Computed values

Task: estimate the evGW@r2SCAN result for perovskite MgGeO₃.
Answer: calculated band gap Eg 6.30 eV
In experiments on MgGeO3 (Pbca), the optical gap is 5.68 eV (polycrystal, 295 K, diffuse reflectance).